With r2SCAN+rVV10, we obtain for MoSn2S6 (C2/m) (-2% uniaxial strain along [100]) a magnetic moment of 0.21 μB/atom.
With GGA-PBE, we obtain for TiWO5 (Pmc21) ((001)-plane biaxial strain: +2%) a cell parameter a of 3.562 Å, a cell length b of 5.685 Å, a lattice parameter c of 11.85 Å, a mass per unit volume of 4.313 g/cm3, an average distance from each atom to its closest neighbor of 1.819 Å and a minimum first-shell coordination distance d_min of W of 1.750 Å.
With GGA-PBEsol, we obtain for BaCaW2O8 (I-4) ((001)-plane biaxial strain: -1%) a computed direct band gap of 4.273 eV.
Calculations on LiZnN (F-43m) with DFT-LDA yield a computed band gap of 0.96 eV. In experiments on it, the band gap is 1.91 eV (at an unstated temperature).
With GGA-PBE, we obtain for MgPbC2N4 (C2/m) an electron effective mass m* of 0.43 m0.
With GGA-PBE, we obtain for Ca2VPtO6 (C2/m) an electronic DOS in a window of about ±0.2 eV centered on the Fermi energy of 0.276 states/eV per atom, a spin polarization near EF of 96.24 % and a largest on-site spin moment of 0.908 μ_B.
With GGA-PBEsol, we obtain for behierite (BTaO4) a formation energy from the elements of -2.83 eV atom⁻¹.
With GGA-PBEsol, we obtain for BaCaTi2O6 (Fm-3m) (remark: doubtful) a harmonic average of the effective mass of holes over crystal directions of 1.124 m0.